At the AM05 level, Ce$_{3}$Pd$_{3}$Bi$_{4}$ intermetallic (I$\bar{4}$3d) shows a V/N of 24.2 Å³/atom.

At the DFT-PBE level, NaBaP$_{3}$O$_{9}$ (P2$_{1}$2$_{1}$2$_{1}$) shows a V/N of 14.8 Å³/atom. As measured, it has a volume of 14.02 Å³/atom (diffraction).

At the PET-MAD (a learned potential that was trained on r2SCAN), at its own relaxed structure and not DFT's level, ruthenium silicide (Ru$_{2}$Si$_{3}$) (Pbcn) shows a V/N of 13.8 Å³/atom. As measured, Ru2Si3 (Pbcn) has a volume of 13.45 Å³/atom (diffraction).

According to revPBE+D3, lead hafnium oxide (PbHfO$_{3}$) (Pbam) has a V/N of 14.2 Å³/atom. Experiment gives PbHfO3 (Pbam) a volume of 13.97 Å³/atom (diffraction).

According to HSE06+D3, cubic SiB$_{6}$ (remark: D3 may have made this false) has a V/N of 9.7 Å³/atom. Experiment gives it a volume of 10.06 Å³/atom (diffraction).

At the revPBE level, cubic KCoF$_{3}$ shows a V/N of 14.6 Å³/atom. Experimentally, KCoF3 (Pm-3m) has a volume of 13.49 Å³/atom (diffraction).

According to PBE0, Na2IrO3 (C2/m) has a V/N of 11.2 Å³/atom.

At the DFT (LDA) level, indium fluoride (InF$_{3}$) (R$\bar{3}$c) shows a V/N of 13.6 Å³/atom. As measured, it has a volume of 15.19 Å³/atom (diffraction).

According to vdW-DF3-opt2, pseudowollastonite-type SrSiO$_{3}$ has a V/N of 14.9 Å³/atom. As measured, it has a volume of 14.87 Å³/atom (293 K, diffraction).

According to DFT-PBEsol, full-Heusler Ni$_{2}$TiSn has a V/N of 13.8 Å³/atom. Experimentally, it has a volume of 14.11 Å³/atom (diffraction).

According to PBEsol, at 300 K with vibrations, on the crystal relaxed again in that, Ta (Im-3m) has a V/N of 17.8 Å³/atom. In experiments on it, the volume is 18.06 Å³/atom (diffraction).

According to PBE0, europium indium arsenide (EuIn$_{2}$As$_{2}$) (P6$_{3}$/mmc) has a V/N of 28.0 Å³/atom. Measurements on EuIn2As2 (P63/mmc) find a volume of 27.42 Å³/atom (90 K, diffraction).

According to BLYP, cesium copper iodide (Cs$_{3}$Cu$_{2}$I$_{5}$) (Pnma) (remark: it relaxed far from the starting structure) has a V/N of 52.0 Å³/atom. As measured, it has a volume of 42.57 Å³/atom (diffraction).

At the r2SCAN0 level, Sr$_{2}$Si$_{5}$N$_{8}$ (Pmn2$_{1}$) shows a V/N of 12.0 Å³/atom.

According to RPBE, niobium selenide (NbSe$_{3}$) (P2$_{1}$/m) (remark: it relaxed far from the starting structure) has a V/N of 28.0 Å³/atom. Measurements on it find a volume of 21.39 Å³/atom (diffraction).

According to BLYP, cesium bismuth selenide (CsBi$_{3}$Se$_{5}$) (Pnma) has a V/N of 37.1 Å³/atom. Experiment gives it a volume of 32.86 Å³/atom (293 K, diffraction).

According to revTPSS, strontium zirconium oxide (SrZrO$_{3}$) (Pnma) has a V/N of 14.0 Å³/atom. Experimentally, SrZrO3 (Pnma) has a volume of 13.79 Å³/atom (diffraction).

According to OFR2, CoSb3 (Im-3) has a V/N of 22.8 Å³/atom. Experiment gives it a volume of 23.69 Å³/atom (diffraction).

At the SCAN level, chromium chloride (CrCl$_{2}$) (Pnnm) shows a V/N of 22.9 Å³/atom. Experimentally, it has a volume of 23.00 Å³/atom (diffraction).

At the vdW-DF2 level, CaZn$_{2}$ intermetallic (Imma) shows a V/N of 23.5 Å³/atom.

At the HSE06+D3 level, YbCd$_{6}$ intermetallic (I23) shows a V/N of 21.7 Å³/atom. Experimentally, YbCd6 (I23) has a volume of 22.76 Å³/atom (diffraction).

According to PET-OMat (a learned potential that was trained on PBE), at its own relaxed structure and not DFT's, antifluorite Na$_{2}$Te has a V/N of 32.9 Å³/atom. As measured, it has a volume of 32.60 Å³/atom (diffraction).

At the DFT-PBE level, hexagonal TbInO$_{3}$ (P6$_{3}$cm) shows a V/N of 14.5 Å³/atom. As measured, it has a volume of 14.14 Å³/atom (273 K, diffraction).

At the SCAN level, C14 TiMn$_{2}$ shows a V/N of 13.7 Å³/atom. Measurements on TiMn2 (P63/mmc) find a volume of 13.27 Å³/atom (diffraction).